As measured, TiO2 (P42/mnm) has a volume of 10.39 Å³/atom (diffraction). Within PBEsol, TiO₂ (P3₂21, No. 154) is found to have a cell volume per atom of 19.7 Å³ per atom.